Simulation summary

Calculations on hcp tin with DFT-PBEsol yield a volume of 26 Å³ per atom. Measurements on Sn (I41/amd) find a volume of 27.06 Å³/atom (298 K, diffraction).
With r²SCAN-L, we obtain for Ga2AsP in Pmc21 (1 + 1 superlattice) a volume of 22 Å³ per atom.
Calculations on B19 TiAu in Pmma with DFT-HSE06 yield a volume of 17 Å³ per atom. Experiment gives TiAu (Pm-3m) a volume of 17.23 Å³/atom (diffraction).
With DFT-r2SCAN, we obtain for Zr2CN in Pmmm (3 + 3 superlattice) a volume of 13 Å³ per atom.
With EAM (force field), we obtain for W4Ni in I4/m a volume of 15 Å³ per atom.
With DFT-r2SCAN, we obtain for Hf2Au2InGa in R3m (2/2 SL) a volume of 21 Å³ per atom.
With DFT-r2SCAN, we obtain for CaLiGa3 in I-4m2 a volume of 19 Å³ per atom.
With PET-OMAD-S (machine-learned potential), we obtain for MoAsP in Pmc21 (1 + 1 superlattice) a volume of 16 Å³ per atom.
Calculations on BaSrS6 in C2 (1 + 1 superlattice) with DFT-HSE06 yield a volume of 27 Å³ per atom.
Calculations on CdHfPd2 in Fm-3m with DFT-r2SCAN yield a volume of 17 Å³ per atom.
Calculations on Ba2AgIrS4 in C2/m (1/1 SL) with r²SCAN+rVV10 yield a volume of 25 Å³ per atom.
With DFT-HSE06, we obtain for CaNiPdGeSi in Pma2 (2 + 2 superlattice) a volume of 17 Å³ per atom.
With LAK, we obtain for FeMoCoPt in P4/nmm (1/1 SL) (remark: doubtful) a volume of 14 Å³ per atom.
With MS-PBEl, we obtain for Fe2InS2 in I4/mmm a volume of 17 Å³ per atom.
With DFT-r2SCAN, we obtain for PdPtTe2 in P-3m1 (3/3 SL) a volume of 22 Å³ per atom.
Calculations on YPtSi2 in Cmcm with DFT-r2SCAN yield a volume of 18 Å³ per atom.
With DFT-r2SCAN, we obtain for ScInTe2 in P-6m2 (4 + 4 superlattice) a volume of 30 Å³ per atom.
Calculations on PtGeTe in P213 with DFT-r2SCAN yield a volume of 21 Å³ per atom.
Calculations on Cu4SnGeS6 in P1 (1/1 SL) with PET-OMat-S+D3(BJ) (machine-learned potential) yield a volume of 19 Å³ per atom.
With PET-MAD-S 1.6 (machine-learned potential), we obtain for Rb4ZnCdPbSn in Cm a volume of 42 Å³ per atom.
Calculations on SrCaGe2O6 in Pmma (2/2 SL) with HISS yield a volume of 10 Å³ per atom.
Calculations on TiCrMn in I4mm with SCAN+rVV10 yield a volume of 12 Å³ per atom.
With SOGGA, we obtain for SnTe2 (tin ditelluride) in P63mc a volume of 30 Å³ per atom.
Calculations on SrMgBi in I4/mmm with DFT-PBEsol yield a volume of 30 Å³ per atom.
Calculations on Zr2MnZn in P4/mmm with DFT-PBEsol yield a volume of 17 Å³ per atom.
Calculations on Hg2SnGeAs2P2 in C2 (1 + 1 superlattice) with DFT-r2SCAN yield a volume of 25 Å³ per atom.
With PET-MAD-S 1.6 (machine-learned potential), we obtain for MgAt2 in I-42d (remark: doubtful: it relaxed to a cell whose proportions differ from the given one's by over 8%) a volume of 44 Å³ per atom.
Calculations on ordered MnAl0.5Ga0.5 in P4/mmm with rVV10 yield a volume of 13 Å³ per atom.
With PBEsol+D3, we obtain for Ba3Sr3Sn2O2 in R-3m (1/1 SL) a volume of 29 Å³ per atom.
Calculations on La2Ni2SnSiN2 in P21/m (2/2 SL) with r²SCAN+rVV10 yield a volume of 17 Å³ per atom.
Calculations on wurtzite zinc sulphide with DFT-HSE06 yield a volume of 20 Å³ per atom. Measurements on it find a volume of 19.81 Å³/atom (diffraction).
Calculations on AgGaSeS in P-4m2 (2/2 SL) with DFT-HSE06 yield a volume of 23 Å³ per atom.